KAlSiS4 (No. 82) was studied in a fit to the RPA's screening (on r2SCAN's bands), where its screening wavenumber equals 1.20 Å⁻¹.
Within DFT (PBE), Ni6Mn3Se4S4 (R3m) (no spin) is found to have a calculated density of 6.09 g/cc, a cohesive energy Ec of 4.07 eV per atom and a DOS at EF of 0.68 per eV per atom.
Within HSE06 hybrid DFT, bismuth titanate (No. 139) is found to have a calculated smallest direct gap of 3.66 eV.
RbCu3O2 (No. 15) was studied in r2SCAN, under hydrostatic pressure, where its B (hydrostatic compression) equals 13 GPa.
PbMn2O3(CO3) (No. 1) was studied in r2SCAN+rVV10, where its cell volume per atom equals 12.1 Å3/atom.
Within r2SCAN meta-GGA, NaCa4Mg4In (No. 83) is found to have a calculated density of 2.19 g/cc, an energy relative to competing phases of 88 meV/atom, a cohesive energy Ec of 2.00 eV per atom and a DOS at EF of 0.62 per eV per atom.
UIr2As2 (No. 129) was studied in r2SCAN meta-GGA, where its calculated band-gap energy equals 0.00 eV.
Within DFT (PBE), EuMgAu (No. 62) is found to have a ΔHf of -0.67 eV per atom.
Li6Ni5O5F6 (I4/mmm) was studied in r2SCAN+U, where its net spin moment equals 0.00 μ_B/atom.
BaZn2Si2 (No. 139) was studied in r2SCAN meta-GGA, where its cell volume per atom equals 20.4 Å3/atom.
CsHgCl3 (No. 15) was studied in r2SCAN+rVV10, where its cell volume per atom equals 30.6 Å3/atom. Measurements on CsHgCl3 (P21/c) find a volume of 31.11 Å³/atom (diffraction).
Within r2SCAN meta-GGA, In2ZrBr6 (No. 128) is found to have a ΔHf of -1.26 eV per atom.